Simulation summary

r2SCAN meta-GGA run on Gd-doped layered hexagonal AlN (8.33% of cation sites, layers held flat), clamped to the wurtzite phase's (0001) plane at -1% biaxial strain, one quasi-random Al44Gd4N48 cell (remark: not checked against measurements) finished: lattice parameter a = 3.141 Å, unit-cell edge c = 4.666 Å
GGA-PBEsol run on C in Fd-3m finished: lattice parameter a = 3.554 Å [experiment: a = 3.57 Å (diamond)]